DFT results

Crystal	Space group	Case	Theory	Remark	Result	experiment
Cu2CdSnTe4	I-42m	ε_[001] = +1.6%, uniaxial	BEEF-vdW	-	strain energy 0.728 meV per atom; uniaxial stress (+ tensile, − compressive) 0.485 GPa	-
Tl2BaSn2Te4	C2/m	+3% uniaxial strain along [010]	DFT-r2SCAN	-	strain energy 3.842 meV per atom; uniaxial stress (+ tensile, − compressive) 1.081 GPa	-
Ca2MgPAs	Cmc21	+0.8% biaxial strain in the (010) plane	DFT (LDA)	-	strain energy 0.920 meV per atom; mean in-plane stress (negative in compression) 0.831 GPa	-
HfNiSi4	R-3m	-	DFT-PBEsol	-	S-wave velocity of the polycrystalline material 3.374 km s⁻¹; Debye temperature from elastic wave velocities 451.8 K	-
Cu2MgSiS4	I-42m	-	DFT-HSE06	-	theoretical lowest direct band-gap energy E_dir 3.003 eV	Cu2MgSiS4 (orthorhombic, Pmn21): band gap = 3.2 eV
Ti4TaAg3Al2	P4mm	-	DFT-PBEsol	without LO-TO splitting	top zone-centre optical mode 335 cm⁻¹	-
RbMg4Bi3	P4/mmm	-	PET-OMat-S (machine-learned potential)	-	volume 33.8 Å^3/atom	-
GePb3C3Sn	Amm2	-	PET-OMat-S (machine-learned potential)	-	volume 21.7 Å^3/atom	-
ordered SrGa0.5Al0.5	R3m	-	r2SCAN+D3(BJ)	-	incompressibility 27 GPa	-
Hf2Mn3Ga	R-3m	-0.5% (0001) biaxial strain	PBEsol+DMFT	-	theoretical E_g 0.00 eV	-
BaAu2	P6/mmm	-	HSEsol	-	volume 27.4 Å^3/atom	volume = 27.44 Å³/atom (diffraction)
YBiO2I2	P4mm	+1% (001) biaxial strain	MACE-MPA-0+D3(BJ) (machine-learned potential)	-	lowest optical-branch frequency at the BZ center (negative for an imaginary mode) 39.95 cm⁻¹	-